{"formula": "cubic CsLiSeO4", "sg": "F-43m", "xc": "MACE-MPA-0+D3(BJ) (machine-learned potential)", "volume [Å³/atom]": 19.6}
{"formula": "rhombohedral HgSnS2", "sg": "R-3m", "xc": "DFT-r2SCAN", "density [g/cm³]": 7.047, "mean distance to the nearest neighbour [Å]": 2.807, "lattice constant a [Å]": 4.018, "lattice constant c [Å]": 38.78, "mean distance from the Hg site to its 6 nearest neighbours [Å]": 2.804}
{"formula": "TaIr2Cu", "sg": "I4/mmm", "xc": "DFT-PBEsol", "density of states within about 0.2 eV of the Fermi level [states/eV per atom]": 0.546, "mean Fermi velocity [10⁵ m/s]": 5.275, "shear modulus (Hill average) [GPa]": 116.6, "Young's modulus (Hill average) [GPa]": 308.6, "elastic constant C11 [GPa]": 391.5, "elastic constant C12 [GPa]": 208.8}
{"formula": "tetragonal Cu4In3AuSn4", "sg": "I-42m", "xc": "DFT-r2SCAN", "density [g/cm³]": 8.470, "mean distance to the nearest neighbour [Å]": 2.703, "lattice constant a [Å]": 6.284, "lattice constant c [Å]": 12.62, "mean distance from In to its 4 nearest neighbours [Å]": 2.720, "mean distance from Au to its 4 nearest neighbours [Å]": 2.742}
{"formula": "orthorhombic RhCu5", "sg": "Cmmm", "case": "+1.8% shear, axes [100] and [001]", "xc": "DFT-r2SCAN", "mean distance to the nearest neighbour [Å]": 2.520, "shortest distance from Rh to its first shell of neighbours [Å]": 2.562, "longest distance from Rh to its first shell of neighbours [Å]": 2.613}
{"formula": "cubic TaNiCuAl", "sg": "F-43m", "xc": "MACE-MPA-0 (machine-learned potential)", "shear modulus (Hill average) [GPa]": 63.90, "Young's modulus (Hill average) [GPa]": 173.2, "elastic constant C11 [GPa]": 241.9, "elastic constant C12 [GPa]": 177.7, "elastic constant C44 [GPa]": 101.0, "Poisson's ratio (Hill average)": 0.355}
{"formula": "monoclinic Zn2Sn3O8", "sg": "C2/m", "xc": "WC", "energy of formation [eV/atom]": -1.54}
{"formula": "monoclinic ScMo5", "sg": "C2/m", "xc": "DFT-HSE06", "volume [Å³/atom]": 16.1}
{"formula": "tetragonal BaNbNO2", "sg": "P4mm", "measured": "BaNbNO2 (alloy, Pm-3m): band gap = 1.7 eV", "xc": "DFT (LDA)", "theoretical band gap [eV]": 1.33}
{"formula": "monoclinic SO3", "sg": "P21/c", "case": "(010) plane strained biaxially by +1%", "xc": "PET-OMAD-S+D3(BJ) (machine-learned potential)", "remark": "without LO-TO splitting", "top optical phonon [cm-1]": 1484}
{"formula": "tetragonal HfTi2Al4", "sg": "I4/mmm", "xc": "DFT-PBEsol", "density of states within about 0.2 eV of the Fermi level [states/eV per atom]": 0.730, "shear modulus (Hill average) [GPa]": 74.91, "Young's modulus (Hill average) [GPa]": 185.7, "elastic constant C11 [GPa]": 198.4, "elastic constant C12 [GPa]": 111.5, "elastic constant C13 [GPa]": 63.55}
{"formula": "rhombohedral In3Ga4P7", "sg": "R3m", "xc": "DFT-PBEsol", "mean electron mass [m_e]": 0.08}
{"formula": "orthorhombic ordered Cs0.5K0.25Rb0.25AuSe", "sg": "Imm2", "case": "+2% [100] uniaxial strain", "xc": "DFT-PBEsol", "mean electronic relative permittivity": 4.794, "long-wavelength refractive index (mean over directions)": 2.190}
{"formula": "rhombohedral Ca3Al2Se6", "sg": "R3", "xc": "optB86b-vdW", "remark": "doubtful: it includes the strain energy of another functional's geometry", "energy of formation [eV/atom]": -1.38}
{"formula": "rhombohedral ordered HgS0.25Se0.5Te0.25", "sg": "R3m", "xc": "DFT-r2SCAN", "lattice constant a [Å]": 4.395, "lattice constant c [Å]": 43.15, "density [g/cm³]": 7.732, "mean distance to the nearest neighbour [Å]": 2.654}
{"formula": "tetragonal PtNi4", "sg": "I4/m", "case": "-1.5% [110] uniaxial strain", "xc": "SevenNet-0 (machine-learned potential)", "volume [Å³/atom]": 11.8}